Simulation summary

Calculations on MoPt (Pmma) (-2.4% biaxial strain in the (010) plane) with HSE06 yield a volume of 14.4 Å³/atom. With HSE06, we obtain for Fe₂NiPd (No. 65) a volume of 13.0 Å³/atom. With r²SCAN+D3(BJ), we obtain for Au₂Bi₂O₂SSe (No. 99) a volume of 18.1 Å³/atom. Calculations on BaCu₂GeS₄ (No. 152) with MACE-MPA-0 (machine-learned potential) yield a volume of 22.3 Å³/atom. In experiments on BaCu2GeS4 (P31), the volume is 21.65 Å³/atom (diffraction). With r²SCAN, we obtain for Pd8TeS (P-4) a volume of 16.0 Å³/atom. With LDA, we obtain for Ta3NbCo2 (Fmm2) a volume of 14.8 Å³/atom. With CAM-B3LYP, we obtain for ordered Cd₀.₂₅Zn₀.₇₅Se (No. 160) a volume of 24.6 Å³/atom. Calculations on Mg₂GeO₄ (No. 74) with SevenNet-l3i5 (machine-learned potential) yield a volume of 10.6 Å³/atom. Experiment gives Mg2GeO4 (Fd-3m) a volume of 10.01 Å³/atom (diffraction). With HSE06, we obtain for WNbRuNi (No. 47) a volume of 14.2 Å³/atom. Calculations on Ni₅PtB₆ (No. 8) with HSE06 yield a volume of 9.1 Å³/atom. Calculations on YPd₂As₂ (No. 164) with optB88-vdW yield a volume of 20.2 Å³/atom. Calculations on Ag₂RhCu (No. 99) with PBEsol yield a volume of 14.5 Å³/atom. With r²SCAN, we obtain for Cu2In3 (P-3m1) a volume of 19.3 Å³/atom. Calculations on Ag2ZnSiS2Te2 (C2) with HSE06 yield a volume of 25.2 Å³/atom. With PBEsol, we obtain for K₂NbAsO₆ (No. 225) a volume of 11.4 Å³/atom. Calculations on Zn4SnGeO8 (C2/m) with rigid-ion Morse (force field) yield a volume of 10.8 Å³/atom. Calculations on La₂TaNb₃Au₄ (No. 21) with r²SCAN yield a volume of 21.9 Å³/atom. With r²SCAN, we obtain for VPdS2 (P-6m2) a volume of 15.9 Å³/atom. With PBEsol, we obtain for MgPb2S2Se (Immm) a volume of 23.8 Å³/atom. With r²SCAN, we obtain for ordered Si₀.₁Ge₀.₉ (No. 119) (uniaxially strained by +1.6% along [110]) a volume of 22.7 Å³/atom. With r²SCAN+D3(BJ), we obtain for SrMgAsI (No. 166) a volume of 31.7 Å³/atom. Calculations on NbRh₂Zn (No. 123) with PBEsol yield a volume of 14.3 Å³/atom. Calculations on MgHg₂Se₃ (No. 36) with LDA yield a volume of 27.4 Å³/atom. With PET-OMAD-S (machine-learned potential), we obtain for Ga₂AlN₃ (No. 119) a volume of 11.1 Å³/atom. With HSE06, we obtain for ScZnIn₂ (No. 123) a volume of 20.5 Å³/atom. Calculations on In₃P₂As (No. 21) with PBEsol yield a volume of 26.3 Å³/atom. With PBEsol, we obtain for Ti₄Pt₄Sn₃Si (No. 25) a volume of 18.7 Å³/atom. Calculations on Sc2GaN3 (I4/mmm) (+2% biaxial strain in the (001) plane) with HSE06 yield a volume of 11.1 Å³/atom. With r²SCAN-L, we obtain for MgCdHg₂SeTe₃ (No. 8) a volume of 33.8 Å³/atom. Calculations on SiSSe (No. 24) with r²SCAN yield a volume of 24.4 Å³/atom. With LDA, we obtain for Sn₂OFBr (No. 67) a volume of 19.2 Å³/atom. With r²SCAN, we obtain for HfCoPt₂ (No. 123) a volume of 15.1 Å³/atom.